Compound; Symmetry; Case; lab value; Method; Remark; Maximum site-projected spin moment [μB]
H4MnAs3NS6; R3, No. 146; -; -; GGA-PBEsol; -; 4.164
HPb2PF10; P-1, No. 2; substitutional Sb on the Pb site, 1 in 4; -; DFT-LDA; doubtful: differences from other cells or methods may come from unequal k-meshes, smearings or other settings; 0.389
wolframite-type nickel molybdate; -; -; NiMoO4 (C2/m): ordered moment 1.62 μB (for Ni, 1.5 K, neutron powder diffraction); mBEEF; not the ground state; 1.644
SrNi2As2O8; R-3; -; -; r²SCAN+rVV10; -; 1.687
L12 MnPd3; Pm-3m; (111) surface, 4.4 Å film; -; GGA-PBEsol; -; 4.085
In5IrCe; P4/mmm, No. 123; -; -; vdW-DF-cx; -; 0.608
NiSb2O6; P42/mnm; (100) surface, 4.7 Å film; -; HSE; -; 1.746
CoCu2Br4; I-42m, No. 121; -; -; HSE; -; 2.651